DFT results

Within r2SCAN meta-GGA, TcSn15Ge8Si7Te (space group P1) is found to have a heat of formation of 0.18 eV atom⁻¹.
Within G0W0 with spin-orbit coupling, BiNbO4 (bismuth niobate) (space group P2/c) is found to have a calculated Eg of 3.34 eV. Experimentally, BiNbO4 (Pnna) has an optical gap of 3.08 eV (at an unstated temperature, by diffuse reflectance, on a polycrystal).
Within r2SCAN+rVV10 with independent particles and G0W0's gap, Cd(OH)Cl (space group P63mc) (gap: G0W0, wavelength: 589, thickness: 500) is found to have a spread in the absorption edge across light polarizations of 0.68 eV, an α at λ = 589 nm of 0.00 per μm, a photovoltaic efficiency limit for an absorber thickness of 500 nm of 0.0 %, a high-frequency dielectric constant ε∞ in the independent-particle approximation of 3.17 and an Abbe number of 48.9.
Within r2SCAN meta-GGA, the (0001) facet of titanium phosphide (Ti2P3) (space group R-3m) is found to have a vacuum work function of 5.77 eV.